Computed values

Compound	Space group	Case	Functional	Remark	Result	experiment
intermetallic CaInBi2	C2/m	-	HSE06 hybrid DFT	-	volume per atom 29.5 Å3/atom	-
CdZn3Hg2S5Se	Cm	+2.4% biaxial strain in the (001) plane	HSE06 hybrid DFT	-	volume per atom 23.9 Å3/atom	-
Nb2CuC	R-3m	-	HSE06 hybrid DFT	-	calculated Eg 0.00 eV	-
half-Heusler ZrIrAs	F-43m	-	SCAN	-	calculated Eg^dir 0.483 eV	-
cubic strontium fluoride	-	started as fluorite	r2SCAN meta-GGA	-	volume per atom 16.2 Å3/atom	volume = 16.26 Å³/atom (diffraction)
palladium lead chloride PdPbCl6	R-3m	-	HSE06 hybrid DFT	-	calculated Eg^dir 1.765 eV	-
cadmium mercury zinc sulfide Cd2HgZn3S6	P3m1	-	GGA-PBEsol	-	volume per atom 21.9 Å3/atom	-
intermetallic Cu2AgZn	P4/mmm	-	r2SCAN meta-GGA	-	E_form 0.01 eV/atom	-
A15 trivanadium silicide	-	-2% uniaxial strain along [110]	GGA-PBEsol	-	frequency of the lowest Γ-point optical mode (negative values denote imaginary frequencies) 135.5 cm^-1	-
lanthanum zinc nitride La3ZnN3	P4/mmm	-	PET-OMat-S (machine-learned potential)	-	c44 57.29 GPa; polycrystalline Poisson's ratio ν (Hill average) 0.269; longitudinal acoustic velocity (polycrystalline average) 5.229 km/s; S-wave velocity of the polycrystalline material 2.941 km/s; Debye characteristic temperature from elastic data 369.3 K	-
Li2Al2Se3Te	C2	-	SCAN	-	calculated Eg 3.11 eV	-
ordered Sn0.5Ge0.25Si0.25	P-4m2	-1.5% biaxial strain in the (001) plane, other dimensions held	r2SCAN meta-GGA	-	calculated Eg 0.30 eV	-
intermetallic La3YBi4	Cmmm	-	GGA-PBEsol	without LO-TO splitting	top zone-centre optical mode 146 cm^-1	-
MnGaP2O8	C2	-	GGA-PBEsol	doubtful	harmonic average of the effective mass of holes over crystal directions 4.087 m_0	-
cobalt silicide Co3Si	P6_3/mmc	+1.2% uniaxial strain along [0001]	r2SCAN meta-GGA	-	volume per atom 10.2 Å3/atom	-
intermetallic Pt8NiAg	P2/m	-	optPBE-vdW	-	net magnetic moment μ 0.15 Bohr magnetons per atom	-
GaAlS2	P-6m2	-	rVV10	-	frequency of the lowest Γ-point optical mode (negative values denote imaginary frequencies) 27.33 cm^-1	-
zirconium vanadium carbide Zr3VC4	Cmmm	-	PET-OMAD-S (machine-learned potential)	-	frequency of the lowest Γ-point optical mode (negative values denote imaginary frequencies) 139.6 cm^-1	-
In4Al3P6Bi	Cm	-	GGA-PBEsol	-	E_form -0.26 eV/atom	-
beryllium lithium chloride BeLi2Cl4	I-42m	on the lattice of BeLi2Br4	WC	-	calculated Eg^dir 5.659 eV	-
indium lead iodide In2PbI6	R3	-	r2SCAN meta-GGA	-	effective mass of electrons 0.87 m_0	-
In3P2As	Imm2	-	r2SCAN meta-GGA	-	effective mass of electrons 0.05 m_0	-
intermetallic Nb2PtNi	P4/mmm	-	DFT-LDA	doubtful	⟨vF⟩ 4.749 10⁵ m/s	-
Ta2O5	Cmmm	at 1.5 GPa	HLE17	-	calculated Eg 2.31 eV	Ta2O5 (Amm2) at ambient pressure: band gap = 4.0 eV (powder, diffuse reflectance)